First-principles data

- Mo2NbCN2 in P3m1, on the lattice of Ta2NbCN2: r2SCAN meta-GGA DOS near E<sub>F</sub> (about ±0.2 eV) 0.334 states/eV per atom
- trigonal Sn<sub>4</sub>C<sub>3</sub>Ge in P3m1, -2.4% biaxial strain in the (11-20) plane: DFT-LDA DOS near E<sub>F</sub> (about ±0.2 eV) 0.134 states/eV per atom, E<sub>strained</sub> − E<sub>unstrained</sub> 13.70 meV atom⁻¹, mean biaxial stress (tension positive) -5.328 GPa
- CeCrAsS in P4/nmm: GGA-PBEsol (remark: doubtful) DOS near E<sub>F</sub> (about ±0.2 eV) 0.686 states/eV per atom
- Pt4AgZnIn2 in P4/mmm: GGA-PBEsol DOS near E<sub>F</sub> (about ±0.2 eV) 0.227 states/eV per atom
- rutile RuO<sub>2</sub>: GGA-PBE DOS near E<sub>F</sub> (about ±0.2 eV) 0.569 states/eV per atom
- orthorhombic Ni<sub>2</sub>CuSn in Ama2, +1% biaxial strain in the (001) plane: GGA-PBE DOS near E<sub>F</sub> (about ±0.2 eV) 0.592 states/eV per atom, E<sub>strained</sub> − E<sub>unstrained</sub> 2.160 meV atom⁻¹, mean biaxial stress (tension positive) 2.448 GPa
- hexagonal SnTe in P6<sub>3</sub>/mmc, started as NiAs type: r2SCAN meta-GGA DOS near E<sub>F</sub> (about ±0.2 eV) 0.148 states/eV per atom, Hill-averaged shear modulus G<sub>H</sub> 20.68 GPa, E<sub>VRH</sub> 52.96 GPa, ΔE relative to the B1 phase 62.58 meV atom⁻¹, isotropic Poisson ratio (VRH) 0.281, v<sub>L</sub> (polycrystal) 3.306 km s⁻¹; vs measured: SnTe (Fm-3m): shear modulus 20.8 GPa (isotropic average of measured elastic constants), Young's modulus 51.2 GPa (ultrasonic pulse echo), Poisson's ratio 0.3 (ultrasonic pulse echo), longitudinal speed of sound 3.23 km/s (298 K)
- Ag in Fm-3m: r2SCAN meta-GGA DOS near E<sub>F</sub> (about ±0.2 eV) 0.258 states/eV per atom, ⟨v<sub>F</sub>⟩ 14.71 10⁵ m/s, Hill-averaged shear modulus G<sub>H</sub> 30.09 GPa, E<sub>VRH</sub> 82.38 GPa, elastic constant C<sub>11</sub> 126.0 GPa, elastic constant C<sub>12</sub> 94.13 GPa; vs measured: shear modulus 29.5 GPa, Young's modulus 79 GPa (fcc), C11 120 GPa (fcc, single crystal, 298 K), C12 93.7 GPa (single crystal, 298 K)
- orthorhombic WGeSi in Cmcm: WC (remark: doubtful) DOS near E<sub>F</sub> (about ±0.2 eV) 0.161 states/eV per atom
- tetragonal Ta<sub>2</sub>RuFe in P4/mmm, on the lattice of V2RuFe: r2SCAN meta-GGA DOS near E<sub>F</sub> (about ±0.2 eV) 0.583 states/eV per atom, ⟨v<sub>F</sub>⟩ 4.635 10⁵ m/s, spin polarization P close to the Fermi level 38.83 %, highest spin moment of any atom 1.466 Bohr magnetons
- tetragonal ordered Cd<sub>0.5</sub>Hg<sub>0.5</sub>Te in P4/mmm: LDA (VWN) DOS near E<sub>F</sub> (about ±0.2 eV) 0.507 states/eV per atom, ⟨v<sub>F</sub>⟩ 6.551 10⁵ m/s
- KLaHfScO6 in F-43m: vdW-DF-C09 DOS near E<sub>F</sub> (about ±0.2 eV) 0.609 states/eV per atom
- Hg2TeS in R-3m: LDA (VWN) (remark: doubtful) DOS near E<sub>F</sub> (about ±0.2 eV) 0.534 states/eV per atom, ⟨v<sub>F</sub>⟩ 6.040 10⁵ m/s
- tetragonal LaIrP in I4<sub>1</sub>md: GGA-PBEsol DOS near E<sub>F</sub> (about ±0.2 eV) 0.621 states/eV per atom
- hexagonal TaGe<sub>2</sub> in P6<sub>2</sub>22, +1% uniaxial strain along [0001]: GGA-PBEsol DOS near E<sub>F</sub> (about ±0.2 eV) 0.380 states/eV per atom, E<sub>strained</sub> − E<sub>unstrained</sub> 1.962 meV atom⁻¹, σ<sub>uniaxial</sub> (tensile > 0) 3.933 GPa
- ZrVW in Imma, +2.4% biaxial strain in the (010) plane: GGA-PBE DOS near E<sub>F</sub> (about ±0.2 eV) 1.273 states/eV per atom, E<sub>strained</sub> − E<sub>unstrained</sub> 14.27 meV atom⁻¹, mean biaxial stress (tension positive) 5.035 GPa
- Na6CS in P-6m2: GGA-PBE (remark: doubtful: the average over energy may be far from the value at the Fermi level itself, and can even change the other way) DOS near E<sub>F</sub> (about ±0.2 eV) 0.224 states/eV per atom
- monoclinic Ti<sub>4</sub>CN<sub>3</sub> in C2/m, +1.6% uniaxial strain along [100], other dimensions held: LAK DOS near E<sub>F</sub> (about ±0.2 eV) 0.353 states/eV per atom
- FePtNi6 in P4/mmm, -3% biaxial strain in the (001) plane: GGA-PBEsol DOS near E<sub>F</sub> (about ±0.2 eV) 1.254 states/eV per atom, spin polarization P close to the Fermi level -62.32 %, highest spin moment of any atom 2.767 Bohr magnetons, E<sub>strained</sub> − E<sub>unstrained</sub> 21.14 meV atom⁻¹, mean biaxial stress (tension positive) -10.64 GPa
- TaNb2N3 in P-3m1: TPSS DOS near E<sub>F</sub> (about ±0.2 eV) 0.443 states/eV per atom
- cubic CaIr<sub>2</sub> in Fd-3m, on the lattice of SrIr2: GGA-PBEsol DOS near E<sub>F</sub> (about ±0.2 eV) 1.044 states/eV per atom
- rhombohedral Mn<sub>2</sub>CoAgSb<sub>2</sub> in R3m, -1% uniaxial strain along [11-20]: vdW-DF-C09 DOS near E<sub>F</sub> (about ±0.2 eV) 0.340 states/eV per atom, spin polarization P close to the Fermi level 74.42 %, highest spin moment of any atom 4.045 Bohr magnetons
- hexagonal WReSe<sub>2</sub>Te<sub>2</sub> in P-6m2: MS2 DOS near E<sub>F</sub> (about ±0.2 eV) 0.447 states/eV per atom, highest spin moment of any atom 0.001 Bohr magnetons
- Nb in Fm-3m: DFT-LDA (remark: doubtful) DOS near E<sub>F</sub> (about ±0.2 eV) 1.493 states/eV per atom
- trigonal MoPt in P-3m1: TPSS DOS near E<sub>F</sub> (about ±0.2 eV) 1.060 states/eV per atom
- cubic TaTiW<sub>2</sub> in F-43m: DFT-LDA DOS near E<sub>F</sub> (about ±0.2 eV) 1.089 states/eV per atom, ⟨v<sub>F</sub>⟩ 5.455 10⁵ m/s
- hexagonal HfVS<sub>4</sub> in P-6m2, +1.6% biaxial strain in the (0001) plane, other dimensions held: PBE+D3(BJ) DOS near E<sub>F</sub> (about ±0.2 eV) 0.329 states/eV per atom, spin polarization P close to the Fermi level -48.57 %, highest spin moment of any atom 0.850 Bohr magnetons, mean biaxial stress (tension positive) 3.214 GPa
- trigonal Cu<sub>2</sub>MgSnS<sub>4</sub> in P-3m1, at 6 GPa: AM05 DOS near E<sub>F</sub> (about ±0.2 eV) 0.432 states/eV per atom
- tetragonal TiCo<sub>2</sub>Al in P4/mmm: GGA-PBEsol DOS near E<sub>F</sub> (about ±0.2 eV) 0.602 states/eV per atom, ⟨v<sub>F</sub>⟩ 2.845 10⁵ m/s, spin polarization P close to the Fermi level 29.19 %, highest spin moment of any atom 0.472 Bohr magnetons; vs measured: TiCo2Al (Fm-3m): ordered moment 0.35 μB (for Co)
- hexagonal ordered PdPtGe<sub>0.5</sub>Si<sub>0.5</sub> in P-6m2, on the lattice of Pd2Ni2GeSi: r2SCAN meta-GGA DOS near E<sub>F</sub> (about ±0.2 eV) 0.391 states/eV per atom
- cubic LaPbAlNbO<sub>6</sub> in F-43m, -1% biaxial strain in the (111) plane: vdW-DF-cx DOS near E<sub>F</sub> (about ±0.2 eV) 0.497 states/eV per atom
- Re2S3Se, sheet: LDA+SOC DOS near E<sub>F</sub> (about ±0.2 eV) 0.249 states/eV per atom